Relaxed structures from a DFT study of Co on Ga's site in ZnInGaO4 (R3m)

They can include metastable forms and reference structures, such as a clean host or a free molecule. Learned potentials proposed many of the starting structures, and made any amorphous part.

A periodic cell (CoGa8In9O36Zn9, charge +4, net moment 6 μB), relaxed in HSE06 with forces of up to 0.11 eV/Å left:
63
Lattice="-4.966 -8.6013 0 4.966 -8.6013 0 -1.6553 -4.7785 8.5883" pbc="T T T"
Zn -1.579 -8.552 0.005
Zn 1.649 -2.962 0.006
O -3.331 -9.548 0.166
O 1.666 -6.697 0.175
O 0.01 -15.282 0.592
O -1.607 -12.418 0.615
O 0.016 -9.603 0.614
O 3.306 -9.571 0.591
O -1.678 -6.672 0.598
O -0.028 -3.817 0.597
O 1.671 -12.435 0.66
O 0.084 -17.253 2.421
O -1.766 -14.4 2.412
O -3.327 -11.375 2.403
O -1.746 -8.637 2.403
O 1.654 -8.479 2.415
O 0.074 -5.779 2.426
Ga -0.037 -15.321 2.524
O 1.638 -14.27 2.537
Ga -1.76 -12.483 2.533
Co 1.724 -12.473 2.538
O 0.062 -11.509 2.5
O 3.244 -11.489 2.536
Ga 3.315 -9.519 2.524
Ga -0.003 -9.442 2.532
Ga -1.641 -6.695 2.533
Ga 0.005 -3.834 2.532
Ga -3.316 -9.557 2.822
Ga 1.636 -6.682 2.833
O -1.654 -18.122 4.44
O -0.031 -15.31 4.439
O -4.931 -12.438 4.448
O -1.637 -12.42 4.418
O 1.651 -12.42 4.385
O 0.001 -9.581 4.419
O -1.63 -6.716 4.447
O -3.3 -9.565 4.639
O -3.312 -15.292 4.652
In 1.656 -14.369 5.491
In 3.339 -11.456 5.485
In -0.015 -17.194 5.614
In -1.631 -14.331 5.604
In -3.311 -11.491 5.621
In -0.007 -11.468 5.565
In -1.638 -8.592 5.623
In 1.662 -8.626 5.602
In -0.02 -5.726 5.626
O -1.701 -4.753 6.546
O -3.286 -13.365 6.633
O 0.031 -13.385 6.564
O -4.995 -10.519 6.615
O -1.635 -10.526 6.616
O 1.675 -10.539 6.562
O 0 -7.678 6.633
O -3.32 -7.62 6.617
O -1.64 -16.257 6.651
Zn -3.207 -19.069 8.531
Zn 0.011 -13.492 8.533
Zn 3.194 -13.314 8.511
Zn -1.645 -16.253 8.58
Zn -4.974 -10.545 8.561
Zn -1.748 -10.462 8.579
Zn -3.288 -7.625 8.565

A periodic cell (CoGa8In9O36Zn9, charge -2, net moment 2 μB), relaxed in HSE06:
63
Lattice="-4.966 -8.6013 0 4.966 -8.6013 0 -1.6553 -4.7785 8.5883" pbc="T T T"
Zn 1.646 -14.345 0.011
Zn 0.023 -11.479 0.045
Zn 3.292 -11.468 0.025
O -0.025 -15.304 0.537
O 1.664 -12.452 0.536
O -1.663 -12.438 0.542
O 0.011 -9.538 0.538
O 3.302 -9.535 0.533
O -1.638 -6.697 0.538
O 0.006 -3.833 0.539
O -3.317 -9.554 0.551
O 1.653 -6.684 0.556
O 0 -17.209 2.506
Ga -0.004 -15.308 2.525
O 1.648 -14.462 2.502
O -1.653 -14.335 2.509
Co 1.669 -12.474 2.52
Ga -1.645 -12.414 2.521
O -3.307 -11.463 2.496
O -0.067 -11.413 2.501
O 3.386 -11.401 2.501
Ga -3.314 -9.556 2.53
Ga 0.003 -9.558 2.522
Ga 3.314 -9.552 2.524
O -1.657 -8.611 2.495
O 1.658 -8.592 2.509
Ga -1.658 -6.705 2.52
Ga 1.655 -6.682 2.529
O -0.004 -5.729 2.509
Ga -0.007 -3.806 2.518
O -1.658 -18.132 4.497
O -3.309 -15.289 4.486
O -0.024 -15.308 4.495
O -4.95 -12.432 4.479
O -1.672 -12.437 4.481
O 1.664 -12.447 4.481
O -3.313 -9.555 4.485
O 0.005 -9.531 4.487
O -1.637 -6.705 4.483
In 1.654 -14.337 5.519
In 0.011 -11.475 5.487
In 3.302 -11.474 5.506
In -0.001 -5.734 5.547
In -0.005 -17.204 5.582
In -1.655 -14.339 5.567
In -3.313 -11.47 5.557
In -1.655 -8.601 5.563
In 1.658 -8.598 5.569
O -1.664 -16.241 6.634
O -3.315 -13.382 6.607
O -0.002 -13.37 6.588
O -4.976 -10.528 6.602
O -1.645 -10.52 6.588
O 1.648 -10.52 6.587
O -3.308 -7.638 6.611
O 0.002 -7.639 6.612
O -1.65 -4.782 6.587
Zn -3.31 -13.386 8.581
Zn 0.001 -13.366 8.557
Zn 3.304 -13.382 8.555
Zn -1.653 -10.513 8.562
Zn 1.65 -10.517 8.557
Zn 0.001 -7.646 8.585

A periodic cell (CoGa8In9O36Zn9, charge -2, net moment 4 μB), relaxed in HSE06 with forces of up to 0.14 eV/Å left:
63
Lattice="-4.966 -8.6013 0 4.966 -8.6013 0 -1.6553 -4.7785 8.5883" pbc="T T T"
Zn 1.65 -14.327 0.013
Zn 0.01 -11.477 0.028
Zn 3.297 -11.473 0.018
O -0.019 -15.302 0.535
O -1.674 -12.441 0.539
O 1.656 -12.429 0.473
O 0.002 -9.539 0.537
O 3.307 -9.539 0.534
O -1.638 -6.698 0.53
O 0.014 -3.84 0.531
O -3.313 -9.558 0.555
O 1.654 -6.692 0.555
O 0.003 -17.205 2.506
Ga 0.005 -15.303 2.521
O 1.654 -14.449 2.481
O -1.653 -14.339 2.51
Ga -1.659 -12.42 2.518
O -3.31 -11.466 2.499
O -0.093 -11.416 2.48
O 3.408 -11.412 2.479
Ga -3.313 -9.558 2.53
Ga -0.008 -9.559 2.518
Ga 3.322 -9.558 2.521
O -1.658 -8.605 2.5
O 1.658 -8.606 2.51
Ga -1.661 -6.699 2.513
Ga 1.657 -6.694 2.525
O 0 -5.737 2.506
Ga 0.004 -3.816 2.513
Co 1.66 -12.43 2.573
O -1.654 -18.146 4.493
O -3.31 -15.294 4.479
O -0.012 -15.301 4.493
O -4.956 -12.435 4.478
O -1.668 -12.436 4.483
O -3.314 -9.557 4.483
O 0.003 -9.543 4.485
O -1.643 -6.697 4.481
O 1.66 -12.428 4.552
In 1.655 -14.334 5.545
In -3.314 -11.474 5.55
In 0.005 -11.473 5.528
In 3.308 -11.472 5.541
In 0 -5.736 5.542
In -0.005 -17.2 5.583
In -1.656 -14.341 5.558
In -1.654 -8.598 5.552
In 1.658 -8.601 5.559
O -1.671 -16.24 6.617
O -3.316 -13.385 6.601
O -0.016 -13.381 6.603
O -4.968 -10.528 6.6
O -1.652 -10.516 6.588
O 1.649 -10.502 6.603
O -3.3 -7.638 6.603
O 0.002 -7.64 6.603
O -1.637 -4.789 6.602
Zn -3.313 -13.384 8.573
Zn -0.001 -13.378 8.567
Zn -1.652 -10.519 8.563
Zn 1.652 -10.518 8.567
Zn -0.001 -7.645 8.575
Zn -1.657 -4.78 8.565

A periodic cell (CoGa8In9O36Zn9, net moment 4 μB), relaxed in HSE06 with forces of up to 0.16 eV/Å left:
63
Lattice="-4.966 -8.6013 0 4.966 -8.6013 0 -1.6553 -4.7785 8.5883" pbc="T T T"
O 1.647 -12.421 0.508
O 0.001 -15.295 0.559
O -1.65 -12.418 0.566
O -3.307 -9.563 0.556
O -0.005 -9.569 0.567
O 3.312 -9.56 0.558
O -1.656 -6.695 0.554
O 1.656 -6.693 0.554
O 0.001 -3.824 0.554
O 0.005 -17.207 2.51
Ga 0.011 -15.293 2.52
O -1.652 -14.339 2.51
O 1.663 -14.324 2.502
Ga -1.669 -12.433 2.525
Co 1.607 -12.398 2.526
O -3.313 -11.473 2.516
O 0.012 -11.478 2.523
O 3.303 -11.484 2.503
Ga -3.309 -9.56 2.521
Ga 3.316 -9.568 2.52
Ga -0.001 -9.544 2.525
O -1.654 -8.599 2.515
O 1.659 -8.605 2.51
Ga -1.657 -6.684 2.521
Ga 1.657 -6.693 2.518
O 0.003 -5.738 2.505
Ga -0.007 -3.827 2.521
O -1.653 -18.166 4.468
O -3.311 -15.293 4.468
O 0.006 -15.293 4.468
O -4.965 -12.43 4.473
O -1.646 -12.423 4.472
O 1.655 -12.426 4.512
O -3.307 -9.562 4.474
O 0.001 -9.57 4.471
O -1.652 -6.691 4.474
In 0.001 -17.206 5.545
In -1.653 -14.338 5.539
In -3.312 -11.47 5.546
In -1.655 -8.603 5.546
In 1.657 -8.605 5.538
In 0.001 -5.735 5.549
In 1.655 -14.334 5.552
In 0.005 -11.472 5.576
In 3.309 -11.471 5.552
O -1.66 -16.245 6.581
O -3.307 -13.381 6.594
O -0.013 -13.389 6.607
O -4.968 -10.515 6.593
O -1.658 -10.513 6.598
O 1.656 -10.499 6.608
O -3.31 -7.644 6.592
O 0.002 -7.649 6.593
O -1.65 -4.783 6.603
Zn -1.656 -16.25 8.55
Zn -3.307 -19.112 8.583
Zn 0 -19.107 8.579
Zn 1.647 -16.254 8.578
Zn -3.312 -13.382 8.572
Zn -0.002 -13.389 8.582
Zn -1.658 -10.514 8.577
Zn -0.002 -7.648 8.572
Zn -1.654 -4.782 8.58

A periodic cell (CoGa8In9O36Zn9, charge +1, net moment 5 μB), relaxed in HSE06 with forces of up to 0.14 eV/Å left:
63
Lattice="-4.966 -8.6013 0 4.966 -8.6013 0 -1.6553 -4.7785 8.5883" pbc="T T T"
Zn -4.963 -8.606 0.002
O 0.018 -15.282 0.574
O -1.639 -12.412 0.571
O 1.652 -12.425 0.566
O -3.308 -9.561 0.559
O -0.005 -9.581 0.572
O 3.309 -9.581 0.574
O -1.675 -6.685 0.578
O 1.653 -6.691 0.551
O -0.017 -3.812 0.578
O -0.001 -17.204 2.507
Ga -0.017 -15.294 2.525
O -1.66 -14.34 2.505
O 1.66 -14.262 2.517
Ga -1.664 -12.441 2.528
Co 1.657 -12.427 2.541
O -3.307 -11.477 2.511
O 0.065 -11.509 2.513
O 3.249 -11.512 2.517
Ga -3.307 -9.561 2.521
Ga 0.008 -9.545 2.527
Ga 3.303 -9.544 2.525
O -1.648 -8.602 2.512
O 1.655 -8.598 2.505
Ga -1.633 -6.695 2.531
Ga 1.656 -6.692 2.522
O 0.008 -5.741 2.506
Ga 0.014 -3.842 2.531
O -1.657 -18.185 4.458
O -3.312 -15.293 4.474
O 0.02 -15.28 4.458
O -4.984 -12.418 4.467
O -1.633 -12.414 4.466
O 1.653 -12.424 4.471
O -3.307 -9.561 4.467
O 0 -9.585 4.465
O -1.671 -6.68 4.467
In 0.002 -17.206 5.512
In -1.656 -14.334 5.529
In -3.309 -11.468 5.531
In -1.657 -8.606 5.53
In 1.652 -8.605 5.529
In -0.001 -5.735 5.544
In 1.654 -14.342 5.569
In -0.008 -11.466 5.584
In 3.314 -11.467 5.569
O -1.649 -16.252 6.572
O -3.31 -13.372 6.591
O -0.004 -13.385 6.603
O -4.964 -10.505 6.589
O -1.667 -10.507 6.605
O 1.657 -10.509 6.604
O -3.318 -7.653 6.589
O -0.008 -7.652 6.591
O -1.661 -4.776 6.606
Zn -1.661 -16.246 8.537
Zn -4.964 -10.517 8.549
Zn -3.307 -7.649 8.548
Zn -3.31 -19.111 8.586
Zn -3.314 -13.381 8.574
Zn -0.005 -13.386 8.586
Zn -1.664 -10.511 8.583
Zn -0.003 -7.646 8.574

A periodic cell (CoGa8In9O36Zn9, charge +4), relaxed in DD-RSH-CAM with forces of up to 0.11 eV/Å left:
63
Lattice="-4.966 -8.6013 0 4.966 -8.6013 0 -1.6553 -4.7785 8.5883" pbc="T T T"
O 1.674 -6.701 0.537
O 0.04 -15.292 0.595
O -1.613 -12.425 0.587
O -3.292 -9.567 0.554
O 0.021 -9.591 0.589
O 3.332 -9.587 0.595
O -1.65 -6.698 0.586
O 0.008 -3.821 0.585
O 1.695 -12.444 0.658
O 0.006 -17.208 2.487
Ga -0.03 -15.294 2.547
O -1.677 -14.356 2.474
O 1.671 -14.214 2.51
Ga -1.67 -12.463 2.535
Co 1.671 -12.434 2.541
O -3.308 -11.478 2.483
O 0.124 -11.542 2.492
O 3.214 -11.547 2.516
Ga -3.298 -9.562 2.527
Ga 0.026 -9.524 2.541
Ga 3.295 -9.53 2.547
O -1.645 -8.601 2.489
O 1.661 -8.576 2.48
Ga -1.606 -6.694 2.541
O 0.025 -5.75 2.485
Ga 0.026 -3.868 2.537
Ga 1.651 -6.692 2.565
O -1.64 -12.422 4.447
O 1.647 -12.424 4.383
O -1.646 -18.178 4.453
O -3.305 -15.293 4.496
O 0.017 -15.293 4.452
O -4.973 -12.415 4.451
O -3.292 -9.572 4.469
O 0.007 -9.575 4.451
O -1.666 -6.684 4.453
In 0.008 -17.208 5.523
In -1.652 -14.342 5.548
In 1.659 -14.344 5.528
In -3.31 -11.481 5.533
In 0.006 -11.472 5.524
In 3.319 -11.469 5.528
In -1.643 -8.595 5.526
In 1.661 -8.601 5.546
In 0.006 -5.739 5.557
O -1.636 -16.258 6.585
O -3.306 -13.368 6.586
O 0.018 -13.375 6.571
O -4.959 -10.514 6.587
O -1.656 -10.513 6.595
O 1.664 -10.531 6.572
O -3.305 -7.652 6.585
O -0.008 -7.654 6.584
O -1.672 -4.766 6.574
Zn -3.286 -19.116 8.569
Zn -1.619 -16.266 8.562
Zn -4.945 -16.249 8.572
Zn -6.607 -13.387 8.576
Zn -3.297 -13.395 8.575
Zn 0.016 -13.396 8.57
Zn -4.947 -10.515 8.562
Zn -1.654 -10.51 8.587
Zn -3.297 -7.655 8.56

A periodic cell (CoGa8In9O36Zn9, charge +4, net moment 6 μB), relaxed in DD-RSH-CAM with forces of up to 0.20 eV/Å left:
63
Lattice="-4.966 -8.6013 0 4.966 -8.6013 0 -1.6553 -4.7785 8.5883" pbc="T T T"
Zn -1.651 -8.595 0.001
Zn 1.651 -2.874 0.002
O 1.641 -6.682 0.122
O 1.682 -12.437 0.294
O 0.02 -15.34 0.636
O -1.593 -12.402 0.637
O 0.012 -9.621 0.637
O -3.324 -9.55 0.621
O 3.363 -9.549 0.637
O -1.652 -6.694 0.59
O 0.005 -3.824 0.59
O -1.768 -14.402 2.397
O 1.657 -8.471 2.397
O 0.097 -5.79 2.416
O 0.007 -17.206 2.536
Ga -0.02 -15.189 2.54
O 1.661 -14.268 2.459
Ga -1.758 -12.509 2.544
O -3.314 -11.501 2.518
O 0.09 -11.521 2.519
O 3.253 -11.508 2.458
Ga -3.199 -9.621 2.529
Ga 3.212 -9.591 2.541
Ga 0.022 -9.426 2.543
O -1.629 -8.582 2.519
Ga -1.615 -6.686 2.525
Ga 0.016 -3.86 2.524
Co 1.774 -12.493 2.728
Ga 1.642 -6.682 2.862
O -1.653 -18.148 4.419
O -0.009 -15.3 4.419
O -4.983 -12.461 4.446
O -1.585 -12.451 4.423
O 0.058 -9.606 4.422
O -3.336 -9.543 4.421
O -1.631 -6.657 4.446
O 1.638 -12.414 4.573
O -3.3 -15.298 4.659
In 0.017 -17.212 5.545
In -3.31 -11.483 5.478
In -1.642 -8.594 5.478
In 1.67 -14.358 5.556
In -1.625 -14.323 5.613
In 0 -11.469 5.632
In 3.337 -11.469 5.557
In 1.659 -8.635 5.612
In -0.013 -5.727 5.645
O -1.68 -10.498 6.521
O -1.614 -16.271 6.583
O 0.017 -13.416 6.614
O -3.288 -13.349 6.611
O -4.957 -10.52 6.564
O 1.695 -10.509 6.614
O -0.015 -7.681 6.611
O -3.298 -7.649 6.563
O -1.661 -4.775 6.602
Zn -1.747 -16.194 8.485
Zn -4.953 -10.665 8.513
Zn -1.78 -10.441 8.49
Zn -3.174 -7.581 8.514
Zn -1.636 -4.789 8.533
Zn -3.201 -19.071 8.58
Zn 0.018 -13.495 8.58

A periodic cell (CoGa8In9O36Zn9, charge +2, net moment 4 μB), relaxed in DD-RSH-CAM with forces of up to 0.14 eV/Å left:
63
Lattice="-4.966 -8.6013 0 4.966 -8.6013 0 -1.6553 -4.7785 8.5883" pbc="T T T"
Zn -1.653 -14.333 0.024
Zn -4.954 -8.612 0.024
Zn 1.654 -8.607 0.023
O 1.649 -12.408 0.234
O 0.006 -15.293 0.589
O -1.61 -12.384 0.632
O -3.288 -9.572 0.575
O -0.015 -9.615 0.632
O 3.314 -9.564 0.59
O -1.658 -6.71 0.58
O 1.642 -6.685 0.557
O 0.014 -3.813 0.58
O 0.002 -17.206 2.515
Ga -0.013 -15.3 2.533
O -1.673 -14.354 2.502
O 1.652 -14.27 2.46
Ga -1.754 -12.484 2.543
O -3.335 -11.478 2.535
O 0.112 -11.537 2.519
O 3.244 -11.506 2.455
Ga -3.31 -9.56 2.523
Ga 3.308 -9.546 2.532
Ga 0 -9.445 2.542
O -1.661 -8.578 2.539
O 1.661 -8.579 2.502
Ga -1.649 -6.683 2.539
Ga 1.636 -6.681 2.516
O -0.011 -5.729 2.5
Ga -0.005 -3.835 2.537
Co 1.778 -12.501 2.796
O -1.582 -12.391 4.433
O 0.006 -9.644 4.432
O -1.663 -18.201 4.455
O -3.326 -15.285 4.461
O 0.029 -15.269 4.456
O -5.003 -12.412 4.474
O -3.304 -9.564 4.463
O -1.682 -6.666 4.474
O 1.63 -12.413 4.623
In 0.005 -17.208 5.473
In -1.651 -14.328 5.479
In -3.31 -11.465 5.501
In -1.658 -8.608 5.5
In 1.649 -8.613 5.479
In -0.006 -5.732 5.534
In 1.654 -14.355 5.628
In 3.325 -11.46 5.629
In -0.013 -11.463 5.697
O -1.659 -16.247 6.513
O -3.291 -13.37 6.559
O -0.035 -13.408 6.631
O -4.953 -10.495 6.582
O -1.682 -10.499 6.593
O 1.661 -10.472 6.631
O -3.317 -7.667 6.578
O 0.002 -7.671 6.56
O -1.644 -4.786 6.63
Zn -1.791 -16.168 8.416
Zn -4.959 -10.647 8.531
Zn -3.198 -7.59 8.53
Zn -3.315 -13.379 8.554
Zn -1.673 -10.504 8.583
Zn -0.005 -7.645 8.555

A periodic cell (CoGa8In9O36Zn9, charge -1, net moment 3 μB), relaxed in DD-RSH-CAM with forces of up to 0.13 eV/Å left:
63
Lattice="-4.966 -8.6013 0 4.966 -8.6013 0 -1.6553 -4.7785 8.5883" pbc="T T T"
Zn -0.007 -11.467 0.011
Zn 1.655 -2.869 -0.001
O 1.656 -12.427 0.428
O -1.643 -6.695 0.548
O 0.008 -3.835 0.549
O -0.016 -15.299 0.554
O -1.669 -12.436 0.559
O -3.313 -9.558 0.57
O 0.002 -9.543 0.559
O 3.307 -9.543 0.554
O 1.655 -6.692 0.57
O 0.005 -17.207 2.508
Ga 0.007 -15.306 2.534
O 1.656 -14.462 2.52
O -1.652 -14.339 2.512
Ga -1.659 -12.418 2.533
Co 1.66 -12.429 2.453
O -3.309 -11.467 2.505
O -0.101 -11.412 2.523
O 3.419 -11.409 2.521
Ga -3.312 -9.559 2.536
Ga -0.009 -9.56 2.533
Ga 3.326 -9.559 2.534
O -1.657 -8.606 2.505
O 1.659 -8.605 2.513
Ga -1.66 -6.702 2.528
Ga 1.657 -6.693 2.532
O 0.002 -5.737 2.503
Ga 0.006 -3.816 2.529
O -1.655 -18.135 4.495
O -3.313 -15.292 4.479
O -0.022 -15.307 4.494
O -4.946 -12.445 4.486
O -1.675 -12.441 4.49
O -3.311 -9.559 4.484
O 0.002 -9.536 4.49
O -1.629 -6.7 4.485
O 1.658 -12.429 4.554
In -1.657 -14.339 5.548
In 1.654 -14.331 5.508
In -3.313 -11.476 5.541
In 0.007 -11.475 5.506
In 3.304 -11.473 5.507
In -1.652 -8.598 5.542
In 1.654 -8.601 5.548
In 0.001 -5.737 5.545
In -0.006 -17.2 5.57
O -1.677 -16.236 6.597
O -3.315 -13.386 6.6
O -0.017 -13.383 6.594
O -4.971 -10.529 6.576
O -1.654 -10.515 6.58
O 1.649 -10.499 6.595
O -3.3 -7.635 6.577
O 0.002 -7.641 6.601
O -1.642 -4.787 6.593
Zn -3.312 -13.382 8.587
Zn -0.001 -13.38 8.573
Zn -4.972 -10.521 8.584
Zn -1.652 -10.517 8.572
Zn 1.652 -10.515 8.573
Zn -3.308 -7.64 8.585
Zn -1.658 -4.779 8.573

A periodic cell (CoGa8In9O36Zn9, charge -2), relaxed in DD-RSH-CAM:
63
Lattice="-4.966 -8.6013 0 4.966 -8.6013 0 -1.6553 -4.7785 8.5883" pbc="T T T"
Zn 1.657 -14.315 0.015
Zn -0.01 -11.465 0.008
Zn 3.29 -11.485 0.018
O 0 -15.296 0.546
O -1.668 -12.443 0.541
O -3.31 -9.56 0.545
O 3.312 -9.559 0.545
O 0.008 -9.541 0.541
O -1.641 -6.691 0.535
O 0.006 -3.84 0.534
O 1.623 -12.411 0.592
O 1.667 -6.699 0.554
O 0.006 -17.207 2.489
Ga 0.027 -15.29 2.514
O 1.683 -14.366 2.494
O -1.645 -14.346 2.499
Ga -1.66 -12.432 2.515
Co 1.585 -12.39 2.515
O -3.307 -11.471 2.484
O 3.348 -11.48 2.49
O -0.073 -11.426 2.49
Ga -3.313 -9.557 2.519
Ga 0.003 -9.551 2.516
Ga 3.322 -9.584 2.514
O -1.652 -8.606 2.484
O 1.668 -8.608 2.5
Ga -1.655 -6.693 2.514
Ga 1.669 -6.699 2.518
O 0.01 -5.742 2.495
Ga 0 -3.824 2.513
O 1.626 -12.409 4.434
O -1.648 -18.154 4.47
O -3.304 -15.297 4.468
O -0.002 -15.303 4.47
O -4.952 -12.434 4.474
O -1.675 -12.436 4.469
O -3.307 -9.561 4.471
O 0 -9.536 4.471
O -1.64 -6.7 4.476
In 0.002 -17.205 5.545
In -1.653 -14.34 5.536
In 1.654 -14.33 5.494
In -3.316 -11.47 5.547
In -0.002 -11.469 5.492
In 3.303 -11.473 5.494
In -1.658 -8.599 5.549
In 1.659 -8.603 5.536
In 0.001 -5.736 5.535
O -1.657 -16.248 6.594
O -3.311 -13.388 6.586
O 0.004 -13.374 6.566
O -4.972 -10.512 6.592
O -1.647 -10.519 6.574
O 1.652 -10.521 6.567
O -3.316 -7.643 6.593
O 0.006 -7.643 6.586
O -1.669 -4.772 6.567
Zn -3.311 -13.378 8.572
Zn 0.01 -13.385 8.552
Zn -1.642 -10.524 8.563
Zn 1.662 -10.523 8.554
Zn -0.004 -7.65 8.572
Zn -1.657 -4.78 8.562

A periodic cell (CoGa8In9O36Zn9, charge -2, net moment 4 μB), relaxed in DD-RSH-CAM with forces of up to 0.12 eV/Å left:
63
Lattice="-4.966 -8.6013 0 4.966 -8.6013 0 -1.6553 -4.7785 8.5883" pbc="T T T"
Zn 1.652 -14.329 0.008
Zn 0.006 -11.475 0.012
Zn 3.301 -11.473 0.01
O -0.022 -15.302 0.536
O -1.674 -12.438 0.538
O 1.655 -12.427 0.452
O 0 -9.538 0.538
O 3.306 -9.537 0.536
O -1.636 -6.701 0.53
O 0.017 -3.839 0.53
O -3.311 -9.56 0.554
O 1.654 -6.692 0.555
O 0.005 -17.207 2.492
Ga 0.007 -15.306 2.514
O 1.656 -14.461 2.464
O -1.652 -14.338 2.499
Ga -1.661 -12.418 2.511
O -3.309 -11.466 2.491
O -0.102 -11.411 2.47
O 3.418 -11.409 2.462
Ga -3.312 -9.558 2.522
Ga -0.01 -9.558 2.511
Ga 3.325 -9.558 2.514
O -1.658 -8.606 2.491
O 1.657 -8.606 2.499
Ga -1.66 -6.703 2.507
Ga 1.656 -6.692 2.517
O -0.002 -5.735 2.492
Ga 0.007 -3.815 2.507
Co 1.656 -12.427 2.552
O -1.653 -18.148 4.479
O -3.312 -15.293 4.464
O -0.01 -15.301 4.479
O -4.958 -12.435 4.47
O -1.667 -12.435 4.473
O 1.659 -12.428 4.549
O -3.314 -9.557 4.469
O 0.002 -9.545 4.473
O -1.643 -6.695 4.47
In -1.655 -14.339 5.535
In 1.655 -14.335 5.532
In -3.313 -11.473 5.533
In 0.002 -11.471 5.521
In 3.309 -11.471 5.533
In -1.654 -8.6 5.534
In 1.657 -8.603 5.535
In -0.001 -5.735 5.527
In -0.004 -17.202 5.565
O -1.673 -16.239 6.588
O -3.315 -13.386 6.579
O -0.017 -13.384 6.587
O -4.968 -10.528 6.579
O -1.652 -10.516 6.571
O 1.649 -10.498 6.587
O -3.3 -7.639 6.579
O 0.002 -7.641 6.579
O -1.637 -4.79 6.588
Zn -3.312 -13.383 8.564
Zn -0.003 -13.38 8.563
Zn -1.652 -10.518 8.559
Zn 1.651 -10.514 8.564
Zn 0 -7.647 8.564
Zn -1.656 -4.781 8.564

A periodic cell (CoGa8In9O36Zn9, charge -2, net moment 2 μB), relaxed in DD-RSH-CAM with forces of up to 0.12 eV/Å left:
63
Lattice="-4.966 -8.6013 0 4.966 -8.6013 0 -1.6553 -4.7785 8.5883" pbc="T T T"
Zn 1.649 -14.342 0.012
Zn 0.017 -11.476 0.042
Zn 3.294 -11.471 0.026
O -0.024 -15.304 0.546
O 1.659 -12.447 0.514
O 0.008 -9.537 0.548
O 3.303 -9.535 0.542
O -1.636 -6.698 0.546
O 0.009 -3.835 0.547
O -1.667 -12.438 0.552
O -3.314 -9.555 0.561
O 1.654 -6.685 0.566
O 0.001 -17.209 2.506
Ga -0.002 -15.312 2.526
O 1.651 -14.475 2.492
O -1.651 -14.335 2.509
Co 1.664 -12.471 2.538
Ga -1.653 -12.412 2.523
O -3.309 -11.462 2.497
O -0.088 -11.405 2.492
O 3.403 -11.398 2.492
Ga -3.313 -9.556 2.531
Ga -0.003 -9.556 2.524
Ga 3.318 -9.553 2.525
O -1.658 -8.611 2.497
O 1.658 -8.595 2.509
Ga -1.657 -6.709 2.521
Ga 1.656 -6.685 2.53
O -0.003 -5.731 2.507
Ga -0.001 -3.807 2.52
O -1.658 -18.138 4.494
O -3.31 -15.29 4.481
O -0.018 -15.304 4.493
O -4.954 -12.433 4.477
O -1.669 -12.435 4.481
O 1.66 -12.441 4.514
O -3.312 -9.555 4.481
O 0.005 -9.535 4.486
O -1.639 -6.701 4.481
In 1.654 -14.337 5.529
In -3.312 -11.471 5.547
In 0.008 -11.473 5.502
In 3.304 -11.473 5.516
In 0 -5.734 5.541
In -0.005 -17.203 5.574
In -1.655 -14.339 5.558
In -1.654 -8.599 5.554
In 1.658 -8.599 5.559
O -1.666 -16.24 6.615
O -3.315 -13.383 6.594
O -0.009 -13.376 6.587
O -4.972 -10.527 6.588
O -1.65 -10.517 6.58
O 1.649 -10.511 6.585
O -3.306 -7.64 6.596
O 0.003 -7.64 6.599
O -1.644 -4.786 6.585
Zn -3.31 -13.385 8.582
Zn 0 -13.369 8.566
Zn -1.652 -10.514 8.568
Zn 1.651 -10.516 8.566
Zn 0 -7.645 8.586
Zn -1.66 -4.782 8.564

A periodic cell (CoGa8In9O36Zn9, net moment 4 μB), relaxed in DD-RSH-CAM with forces of up to 0.15 eV/Å left:
63
Lattice="-4.966 -8.6013 0 4.966 -8.6013 0 -1.6553 -4.7785 8.5883" pbc="T T T"
O 1.647 -12.421 0.524
O 0 -15.294 0.57
O -1.651 -12.42 0.577
O -3.307 -9.562 0.568
O -0.003 -9.567 0.577
O 3.311 -9.56 0.57
O -1.655 -6.694 0.565
O 1.656 -6.693 0.566
O 0.001 -3.825 0.565
O 0.007 -17.208 2.509
Ga 0.009 -15.295 2.525
O -1.652 -14.338 2.51
O 1.663 -14.33 2.502
Ga -1.665 -12.43 2.53
Co 1.616 -12.403 2.528
O -3.311 -11.473 2.515
O 0.018 -11.481 2.523
O 3.308 -11.481 2.503
Ga -3.307 -9.561 2.527
Ga 3.317 -9.565 2.524
Ga -0.002 -9.549 2.53
O -1.653 -8.602 2.516
O 1.657 -8.606 2.51
Ga -1.656 -6.688 2.526
Ga 1.656 -6.693 2.523
O 0.002 -5.737 2.505
Ga -0.004 -3.826 2.526
O -1.655 -18.166 4.468
O -3.312 -15.293 4.469
O 0.005 -15.291 4.468
O -4.967 -12.43 4.473
O -1.649 -12.426 4.472
O 1.654 -12.425 4.506
O -3.307 -9.561 4.475
O 0.003 -9.566 4.472
O -1.653 -6.69 4.474
In -0.001 -17.204 5.535
In -1.655 -14.338 5.533
In 1.654 -14.335 5.545
In -3.313 -11.472 5.537
In 3.309 -11.471 5.545
In -1.655 -8.602 5.537
In 1.656 -8.603 5.533
In 0.001 -5.736 5.541
In 0.001 -11.471 5.563
O -1.66 -16.246 6.574
O -3.309 -13.38 6.585
O -0.013 -13.386 6.595
O -4.968 -10.514 6.581
O -1.658 -10.513 6.587
O 1.653 -10.501 6.595
O -3.312 -7.645 6.58
O 0 -7.648 6.584
O -1.651 -4.782 6.592
Zn -3.308 -19.113 8.584
Zn 0 -19.109 8.581
Zn 1.649 -16.253 8.58
Zn -1.657 -16.249 8.556
Zn -3.312 -13.381 8.577
Zn -0.002 -13.387 8.584
Zn -1.657 -10.514 8.58
Zn -0.002 -7.648 8.577
Zn -1.654 -4.782 8.583
